At the evGW@r²SCAN level, Rb3AuC4N4 (R3c) (on the lattice of K3AuC4N4) shows a calculated band gap of 7.58 eV.

According to HSE06 hybrid DFT, NiGaP (F-43m) (at the lattice parameters of NiAlP) has a calculated band gap of 0.00 eV.

At the HSE06 hybrid DFT level, Rb2LiIrBr6 (P-3m1) (-1.2% biaxial strain in the (11-20) plane) shows a calculated band gap of 3.11 eV.

At the LAK level, YV2Ge2 (I4/mmm) shows a calculated band gap of 0.00 eV.

At the optB86b-vdW level, bismuth selenochloride (P63mc) (at the lattice parameters of BiSeBr) shows a calculated band gap of 1.34 eV.

According to HISS, TaRuAl (Cmcm) has a calculated band gap of 0.00 eV.

At the r2SCAN meta-GGA level, LaCuGa2Al (I-4m2) shows a calculated band gap of 0.00 eV.

In the lab, SrSe (NaCl type, Fm-3m) shows an optical gap of 3.73 eV (300 K, absorption edge). According to PBE0, strontium selenide (R3m) has a calculated band gap of 3.87 eV.

At the HSE12s level, HfZr2Pt3Ni3Zn3 (Imm2) shows a calculated band gap of 0.00 eV.

At the LC-ωPBE level, NaIrS2 (R-3m) shows a calculated band gap of 5.98 eV.

According to HSE12s, Rb2KAu3Bi2 (R-3m) (at 3 GPa) has a calculated band gap of 1.20 eV.

At the r²SCAN+D3(BJ) level, Pt3TeS5 (Cm) (under uniaxial strain of +3% in the [010] direction) shows a calculated band gap of 0.00 eV.

At the HSE06 hybrid DFT level, CsSiS3 (P-1) (+1.5% uniaxial strain along [100], other dimensions held) shows a calculated band gap of 3.32 eV.

At the HSE12s level, Ca2IrH5 (I4mm) shows a calculated band gap of 1.55 eV.

At the GW (G0W0@r²SCAN) level, SrZrO3 (Pnma) (+1% biaxial strain in the (001) plane) shows a calculated band gap of 5.44 eV.

When unstrained CoAl (Pm-3m) is measured, the band gap is 0 eV (metallic, no gap). According to r2SCAN meta-GGA, B2 cobalt aluminide (Pm-3m) (sheared by +2.4% between the [110] and [001] axes) has a calculated band gap of 0.00 eV.

At the HSE12 level, Ni3AuIn4 (Im-3m) shows a calculated band gap of 0.00 eV.

According to HSE06 hybrid DFT, Li3LaBi2 (P-3m1) has a calculated band gap of 0.30 eV.

According to SG4, BeZnSn2Sb3P (P1) (remark: doubtful: the gap is so narrow that the bands may be crossed or inverted) has a calculated band gap of 0.06 eV.

In experiments on AlAs (F-43m), the band gap is 2.16 eV. At the AM05 level, AlAs (Pa-3) shows a calculated band gap of 0.35 eV.

At the HISS level, Sn2PtS3Se3 (P3m1) shows a calculated band gap of 1.12 eV.

At the HSE12 level, Ti2AlRh (P4/mmm) shows a calculated band gap of 0.00 eV.

At the BEEF-vdW level, YRuSi (P4/nmm) (at the lattice parameters of YNiSi) shows a calculated band gap of 0.00 eV.

According to MS-PBEl, NiGe2 (Pnnm) has a calculated band gap of 0.00 eV.